Calculated properties

| crystal | symmetry | case | method | remark | result | expt. |
|---|---|---|---|---|---|---|
| Sc2Hf3NbN6 | C2/m, #12 | neutral Sc-on-Hf antisite defect (site 2 of 2), 36-atom cell, from the pure elements | GGA-PBEsol | - | E_form -0.6 eV | - |
| HfTi3C2 | P-3m1 | - | GGA-PBEsol | - | bulk modulus B 138 GPa | - |
| Pt2GaSi | P2_1/m, #11 | - | PET-MAD-S 1.6 (machine-learned potential) | - | V/N 16 Å^3/atom | - |
| BiIn2Sb3Te9 | P1 | neutral Te vacancy (site 7 of 9), 30-atom cell | rVV10 | - | mean outward NN displacement Δr around the defect 0.208 Å; maximum change in position of a host atom 0.251 Å | - |
| TaMo23Ir8 | I-4m2 | - | r2SCAN+rVV10 | - | DOS within ~0.4 eV of EF 1.004 states/eV per atom | - |
| ordered ZrS1.5Te0.5 | C2/m, #12 | neutral Te vacancy defect, 36-atom cell, from the pure elements | LDA | doubtful: it includes the strain energy of another functional's geometry | E_form 2.2 eV | - |
| VPd3 (0001) surface | P6_3/mmc, #194 | 4.4 Å film | HSE06 | - | DOS within ~0.2 eV of EF 0.319 states/eV per atom; spin polarisation in the vicinity of the Fermi level 67.15 %; largest atomic spin magnetic moment 2.029 μB | - |
| Ta2WMn (001) surface | Pmma, #51 | 8.8 Å film | r2SCAN+rVV10 | - | DOS within ~0.2 eV of EF 0.690 states/eV per atom | - |
| Hf3S4Te2 | C2/m, #12 | - | LDA | - | DOS within ~0.2 eV of EF 0.153 states/eV per atom | - |
| Cs2LiCrBr6 | P-3m1, #164 | - | GGA-PBEsol | - | largest atomic spin magnetic moment 2.740 μB | - |
| Cd4ZnS4Se | R3m | (11-20) surface, 8.2 Å film | Stillinger-Weber (force field) | - | specific surface energy 0.9 J m⁻² | - |
| Sc3SnCN | P-3m1, #164 | - | SCAN+rVV10 | doubtful | DOS within ~0.4 eV of EF 0.345 states/eV per atom | - |
| MoIr5RhGa | Pmmm, #47 | - | r²SCAN | - | formation enthalpy -0.3 eV/atom | - |
| TiHf2TaSe8 | P2/m | Nb substituting for Hf (site 1 of 2), 1 in 4 | r2SCAN+D3(BJ) | - | DOS within ~0.4 eV of EF 0.411 states/eV per atom | - |
| Sn4SbAs2 | I-42m, #121 | - | r2SCAN+D3(BJ) | - | V/N 30 Å^3/atom | - |
| ordered Cd0.5Zn0.5Te (110) surface | Pmc2_1, #26 | 7.7 Å film | HSE06 | - | IP 5.8 eV | - |
| Pb3Hg3SeTe5 | Cm, #8 | - | MS0 | doubtful: it includes the strain energy of another functional's geometry | formation enthalpy -0.2 eV/atom | - |
| MgPb2Se3 | P-3m1, #164 | - | SevenNet-l3i5 (machine-learned potential) | - | V/N 27 Å^3/atom | - |
| SrPdZnGe2 | I-4m2, #119 | Pt at the Pd position, 1 in 5 | r²SCAN | - | unit cell dimension a 4.315 Å; cell length c 10.61 Å; average distance from the impurity site to the 4 nearest atoms 2.532 Å; atomic volume change ΔΩ/Ω0 -0.012 % | - |
| MgZnTe2 | Pna21 | (010) surface, 13.3 Å film | r²SCAN | - | specific surface energy 0.3 J m⁻² | - |
| TiMnO4 | P2/c | (001) surface, 7.3 Å film | HISS | not the ground state | largest atomic spin magnetic moment 2.738 μB | - |
| β1-Ni3Si | - | - | r2SCAN+rVV10 | - | computed bandgap energy 0.0 eV | band gap 0 eV (metallic, no gap) |
| MgSn2 | R32, #155 | Zn at the Mg position, 1 in 8 | GGA-PBEsol | - | ΔE_sub 0.6 eV | - |
| PtNi2 (010) surface | Cmcm, #63 | 11.0 Å film | HSE06 | doubtful: it includes the strain energy of another functional's geometry | specific surface energy 1.6 J m⁻² | - |
| MgLaRhGe2 (100) surface | I-4m2, #119 | 8.3 Å film | HSE06 | - | DOS within ~0.2 eV of EF 0.416 states/eV per atom | - |
| Ti3B4 | Immm | (100) surface, 7.6 Å film | GGA-PBEsol | - | workfunction 4.0 eV | - |
| RhCo | P-3m1 | (10-10) surface, 4.5 Å film | GGA-PBEsol | - | magnetic moment per atom 1.0 Bohr magnetons per atom | - |
| WRh3 | P6_3/mmc, #194 | - | GGA-PBEsol | - | unit cell dimension a 5.439 Å; cell length c 4.328 Å | a = 5.453, c = 4.35 Å (diffraction) |
| Ga2Al2AsSb3 | C2, #5 | neutral As vacancy defect, 32-atom cell | HSE06 | - | computed E_LUMO − E_HOMO 0.000 eV | - |
| GeP | P-3m1, #164 | atomically thin sheet, 2 layers | HSE06+D3(BJ) | - | IP 5.3 eV | - |
| MgHf4N5 (001) surface | I4/m, #87 | 8.9 Å film | r2SCAN+D3(BJ)-ATM | - | DOS within ~0.2 eV of EF 0.166 states/eV per atom | - |
| Ta2TeSe2 | Pm, #6 | - | GGA-PBEsol | - | V/N 21 Å^3/atom | - |